First-principles data

formula, space group, system, theory, remark, result, experiment
In7P6As, "P1, #1", "neutral missing indium atom (site 1 of 7), supercell size: 28 atoms", HSE06, -, computed widest gap near the Fermi level 0.986 eV; computed gap between filled and empty levels 0.000 eV, -
3C-SiC, F-43m, "Br substituting for C, 12.5% Br", MS-B86bl, -, computed widest gap near the Fermi level 1.267 eV; computed gap between filled and empty levels 0.000 eV, "undoped SiC (cubic 3C zincblende, F-43m): band gap = 2.4 eV"
chalcopyrite ZnGeAs2, I-42d, "Ag substituting for Ge, 1 in 8", HSE06, -, computed widest gap near the Fermi level 0.451 eV; computed gap between filled and empty levels 0.000 eV, "undoped ZnGeAs2 (chalcopyrite, I-42d): band gap = 1.15 eV (300 K)"
Li2MgI4, Cmmm, "Br substituting for I (5-fold site), 1 in 16", HISS, -, computed widest gap near the Fermi level 4.832 eV; computed gap between filled and empty levels 4.832 eV, -
Bi2InSe4Cl, "C2/m, #12", "neutral missing selenium atom (next to 1 Bi and 2 In), supercell size: 24 atoms", PBEsol, doubtful, computed widest gap near the Fermi level 0.877 eV; computed gap between filled and empty levels 0.000 eV, -
TlHgInCl6, "P312, #149", "neutral missing chlorine atom, supercell size: 27 atoms", DD-RSH-CAM, doubtful, computed widest gap near the Fermi level 2.470 eV, -
KLiZnO2, C2/m, "Bi substituting for Zn, 1 in 6", optB88-vdW, -, computed widest gap near the Fermi level 1.599 eV; computed gap between filled and empty levels 0.438 eV, -
SrGe2As2, -, sheet, HSE06, -, computed widest gap near the Fermi level 1.232 eV; computed gap between filled and empty levels 1.232 eV, -
NaLa2FeO6, "R-3, #148", -, HSE06, -, computed widest gap near the Fermi level 2.723 eV; computed gap between filled and empty levels 2.723 eV; largest spin moment on one atom 2.773 μB, -
Cs2K2HgAs2, "R-3m, #166", "neutral missing arsenic atom, supercell size: 28 atoms", HSE06, "doubtful: the k-mesh, or the interpolation on it, may be too coarse", computed widest gap near the Fermi level 1.092 eV; net spin moment of the cell 1 μB; largest spin moment on one atom 0.041 μB, -
ZrNbNO3, P21, "neutral N vacancy, 24-atom cell", HSE06, -, computed widest gap near the Fermi level 1.628 eV; computed gap between filled and empty levels 0.969 eV; net spin moment of the cell 1 μB; largest spin moment on one atom 0.479 μB, -
BaMnF4, Cmc21, "Ni substituting for Mn, 1 in 4", HSE06, not the ground state, computed widest gap near the Fermi level 4.571 eV; computed gap between filled and empty levels 4.571 eV; net spin moment of the cell 17 μB; largest spin moment on one atom 4.425 μB, -
epsilon-GaSe, -, "beryllium incorporated on the selenium sublattice (site 1 of 2), sublattice concentration 1/16", optB86b-vdW, -, computed widest gap near the Fermi level 0.296 eV; computed gap between filled and empty levels 0.000 eV, undoped GaSe (P-6m2): band gap = 1.99 eV (band-edge photoluminescence peak)
Ba12Sr3P2Te13, "Fmm2, #42", dopants on nearby sites, HSE06, doubtful: the cell isn't fully relaxed, computed widest gap near the Fermi level 0.770 eV; computed gap between filled and empty levels 0.399 eV; net spin moment of the cell 2 μB; largest spin moment on one atom 0.707 μB; interaction energy of the pair (negative for attraction) -0.516 eV, -
Ga3Al3P4As2, "Cm, #8", -, DD-r²SCANH, -, computed widest gap near the Fermi level 2.291 eV; computed gap between filled and empty levels 2.291 eV, -
Rb2PdF2Cl2, "Pmm2, #25", "potassium incorporated on the rubidium sublattice (site 2 of 2), sublattice concentration 1/8", PBEsol, -, computed widest gap near the Fermi level 1.682 eV; computed gap between filled and empty levels 1.528 eV, -